In experiments on SrTiO3 (perovskite), the band gap is 3.2 eV (n-type anode, band-gap light photon energy). At the HISS level, rhombohedral SrTiO3 (strontium titanate) (R-3, #148) shows a computed Eg of 6.2 eV. At the GGA-PBEsol level, tetragonal ZrCrB(001) (P4/nmm, #129) (6.7 Å thick film) shows a γ_surf of 1.9 J m-2. At the EAM (force field) level, Pd5Cu7 (C2/m) shows a modulus of rigidity (Hill average) of 34.78 GPa, a Young's modulus E in the Hill approximation of 96.38 GPa and a Poisson's ratio (Voigt–Reuss–Hill average) of 0.386. According to DFT-LDA, orthorhombic TaAu5(010) (Amm2, #38) (5.6 Å thick film) (remark: doubtful: the cells may differ in a second way, such as a distortion that only some of them made, so their differences needn't come from the stated change) has a mean density of states in a window of roughly ±0.2 eV centred on EF of 0.528 states/eV per atom. According to r²SCAN+D3(BJ), trigonal ordered Hf0.75Zr0.25S1.75Te0.25 (P3m1, #156) (remark: doubtful) has a mean density of states in a window of roughly ±0.4 eV centred on EF of 0.161 states/eV per atom. At the PET-OMAD-S (machine-learned potential) level, the neutral point defect Va_P (site 1 of 2) in triclinic In6NP2As3 (P1, #1) (relative to the pure elements, supercell of 24 atoms) shows an E_f of 1.5 eV. According to r²SCAN, a neutral Sr-on-Ba antisite in BaSrAu4 (P6/mmm) (24-atom cell) has a mean radial displacement of the defect's first coordination shell (positive outward) of -0.040 angstrom and a greatest distance moved by any host atom of 0.055 angstrom. According to OFR2, the neutral point defect Va_S (site 2 of 8) in trigonal ordered Cd0.75Zn0.25S (P3m1, #156) (relative to the pure elements, supercell of 48 atoms) (remark: doubtful: it includes the strain energy of another functional's geometry) has an E_f of 2.8 eV. According to DFT-LDA, monoclinic Ta3NbV (C2/m, #12) has a mean density of states in a window of roughly ±0.2 eV centred on EF of 1.455 states/eV per atom. According to HSE, a (010) film of In5P4Sb (about 11 Å thick ({110} on the underlying cubic axes), with As for the outermost P) has a computed direct band gap of 1.127 eV. At the vdW-DF-cx level, a neutral Sr-on-Mg antisite in Sr2MgIn7 (P-4m2) (40-atom cell, from the pure elements) (remark: doubtful: it includes the strain energy of another functional's geometry) shows an E_f of 0.2 eV. When MoSSe (P3m1) is measured, the optical gap is 1.68 eV (film, 1 layer, photoluminescence). According to r²SCAN+D3(BJ), MoSSe (Pnnm) has a computed Eg of 1.0 eV.